With MACE-MPA-0 (machine-learned potential), we obtain for Fe3Si in P63/mmc an atomic volume of 11.1 Å³ per atom. Experiment gives Fe3Si (Fm-3m) a volume of 11.34 Å³/atom (diffraction). With SevenNet-l3i5 (machine-learned potential), we obtain for HgZnO2 in P3m1 an atomic volume of 15.2 Å³ per atom.